{"compound": "CoNiPt", "space_group": "Imm2", "method": "SevenNet-l3i5 (machine-learned potential)", "shear modulus (Hill average) [GPa]": 78.92, "Young's modulus (Hill average) [GPa]": 212.6}
{"compound": "InGaAl2O6", "space_group": "Cm", "system": "Zn substituting for Al (6-fold site), 1 in 6", "method": "DFT (PBE)", "substitution energy [eV]": 5.48}
{"compound": "HgTe", "space_group": "I-4m2", "system": "(100) surface plane, 5.9 Å slab", "method": "DFT (PBEsol)", "density of states within about 0.2 eV of the Fermi level [states/eV per atom]": 0.402}
{"compound": "COTi2", "space_group": "R-3m", "system": "(10-10) surface plane, 5.2 Å slab", "method": "DFT (PBEsol)", "surface energy [J/m²]": 3.14}
{"compound": "Ge5Pb2Si3", "space_group": "Cm", "method": "rSCAN", "density of states within about 0.4 eV of the Fermi level [states/eV per atom]": 0.103}
{"compound": "FeSi-type CoGe", "system": "neutral missing Co atom (v_Co), 32-atom supercell", "method": "DFT (PBEsol)", "remark": "doubtful: the result may have an error that comes from the set-up or the analysis", "mean outward shift of the defect site's first shell of neighbours [Å]": -0.037}
{"compound": "HfZrVN3", "space_group": "P3m1", "method": "r2SCAN meta-GGA", "remark": "doubtful: it includes the strain energy of another functional's geometry", "formation energy [eV per atom]": -1.61}
{"compound": "NdAu2Si2", "space_group": "I4/mmm", "method": "r2SCAN meta-GGA", "remark": "not the ground state", "density of states within about 0.2 eV of the Fermi level [states/eV per atom]": 0.670, "spin polarisation near the Fermi level [%]": 60.15, "largest spin moment on one atom [μB]": 2.837}
{"compound": "tetragonal OSn", "system": "nanosheet, layer count 3", "lab value": "OSn (P4/nmm): optical gap 4.2 eV (nanostructure, 1 layer, electron energy-loss onset)", "method": "MS2", "calculated band gap [eV]": 0.31}
{"compound": "BN", "space_group": "Fmm2", "system": "nanosheet, layer count 2", "lab value": "BN (cubic, F-43m): electron affinity -0.3 eV", "method": "rev-vdW-DF2", "electron affinity [eV]": 1.83}
{"compound": "PVZr", "space_group": "Pnma", "method": "DFT (PBEsol)", "calculated band gap [eV]": 0.00}
{"compound": "CdI2-type Br2Fe", "lab value": "ordered moment 4.4 μB (hexagonal, for Fe, neutron diffraction)", "method": "rev-vdW-DF2", "density of states within about 0.4 eV of the Fermi level [states/eV per atom]": 0.883, "spin polarisation near the Fermi level [%]": -98.19, "largest spin moment on one atom [μB]": 3.451}
{"compound": "HfO4Ti", "space_group": "I-4m2", "system": "neutral Hf-on-Ti antisite defect (Hf_Ti), referenced to the elemental phases, 30 atoms per supercell, biaxial ε_∥ = -1.6% in (001)", "method": "PET-MAD-S 1.6+D3(BJ) (machine-learned potential)", "formation energy [eV]": -1.18}
{"compound": "CsI2Rb", "system": "(11-20)-cut slab, approx. thickness: 11 Å, orientation: {110} (parent cubic basis)", "method": "revPBE+D3(BJ)", "electron affinity [eV]": 1.53}
{"compound": "half-Heusler NiSnTi", "method": "DFT (PBEsol)", "calculated band gap [eV]": 0.45}
{"compound": "MoNbS4", "space_group": "P-6m2", "system": "S-site N (N_S) (next to 3 Nb), substitution level 1/16", "method": "PBE+D3(BJ)", "substitution energy [eV]": 1.49}
{"compound": "BiInSe3", "system": "nanosheet", "method": "HSE06 hybrid DFT", "calculated widest gap near the Fermi level [eV]": 1.187, "calculated gap between filled and empty levels [eV]": 1.187}
{"compound": "SeTe3Zn4", "space_group": "P-4m2", "system": "neutral missing Se atom (v_Se), 32-atom simulation cell, with respect to the elemental phases", "method": "DFT-LDA", "remark": "doubtful: it includes the strain energy of another functional's geometry", "formation energy [eV]": 3.56}
{"compound": "Al3As2Ga3Sb4", "space_group": "C222", "method": "PET-OMat-S (machine-learned potential)", "shear modulus (Hill average) [GPa]": 31.65, "Young's modulus (Hill average) [GPa]": 78.51, "highest zone-centre vibration of the computed cell [cm⁻¹]": 318.7, "energy of mixing from Ga3AsSb2 and Al3AsSb2 in the I-4m2 structure [meV/atom]": 1.816, "Poisson's ratio (Hill average)": 0.240, "Vickers hardness (empirical estimate) [GPa]": 4.779}
{"compound": "TiReSi", "space_group": "P-62m", "system": "(10-10) surface, 19.5 Å film", "method": "r2SCAN meta-GGA", "density of states within about 0.2 eV of the Fermi level [states/eV per atom]": 0.427}
{"compound": "delta-H2Ti", "system": "(110) surface plane, 9.3 Å slab", "lab value": "bulk H2Ti (Fm-3m): band gap 0 eV (metallic, no gap)", "method": "r2SCAN meta-GGA", "calculated band gap [eV]": 0.00}
{"compound": "AgMgSb", "space_group": "I-4m2", "system": "Sb-site Te (Te_Sb), doped at 1 in 8, biaxially strained by +1.2% in the (001) plane", "method": "r2SCAN+rVV10", "density of states within about 0.4 eV of the Fermi level [states/eV per atom]": 0.138}
{"compound": "Hf2S4Se2Zr", "space_group": "C2/m", "method": "vdW-DF-C09", "remark": "doubtful", "mean electron effective mass [electron masses]": 0.52}
{"compound": "Ge2Ta", "space_group": "Fddd", "system": "(001) surface plane, 6.7 Å slab", "method": "DFT (PBEsol)", "work function [eV]": 4.43}
{"compound": "AlGa2P3", "space_group": "Cm", "system": "neutral missing Ga atom (v_Ga), 30-atom supercell", "method": "DFT-LDA", "remark": "doubtful: the moment doesn't fit the electron count, so bands are partly filled on this k-mesh", "calculated widest gap near the Fermi level [eV]": 1.256, "calculated gap between filled and empty levels [eV]": 0.000}
{"compound": "beta-Ge3N4", "space_group": "P63/m", "system": "(0001) surface, 7.8 Å film", "method": "PBE0@PBE", "ionization potential [eV]": 7.16}
{"compound": "AsGaInSb", "space_group": "R3m", "system": "(11-20) surface plane, 4.3 Å slab", "method": "DFT-LDA", "electron affinity [eV]": 3.92}
{"compound": "Hg5S4Te", "space_group": "I-4m2", "system": "Te-site P (P_Te), substitution level 1/5", "method": "DFT (PBEsol)", "remark": "doubtful", "net spin moment of the cell [μB]": 0.244, "largest spin moment on one atom [μB]": 0.026}
{"compound": "AlZn", "space_group": "P-6m2", "system": "Al-site In (In_Al), substitution level 1/18", "method": "PET-OMat-S (machine-learned potential)", "substitution energy [eV]": 0.62}
{"compound": "GeSb2S4", "space_group": "R3m", "system": "neutral Sb-on-Ge antisite, 28-atom cell", "method": "rev-vdW-DF2", "mean outward shift of the defect site's first shell of neighbours [Å]": 0.043, "largest shift of a host atom [Å]": 0.074}
{"compound": "Se2W", "system": "nanosheet", "method": "HSE06 hybrid DFT", "calculated widest gap near the Fermi level [eV]": 2.278, "calculated gap between filled and empty levels [eV]": 2.278}
{"compound": "AlIn2Sb3", "space_group": "Cm", "system": "In-site Ti (Ti_In) (site 4 of 4), 8.33% Ti doping", "method": "DFT (PBEsol)", "lattice constant a [Å]": 14.94, "lattice constant b [Å]": 4.504, "lattice constant c [Å]": 12.82, "mean distance from the doped site to its 4 nearest neighbours [Å]": 2.712, "change in volume per atom [%]": -0.691}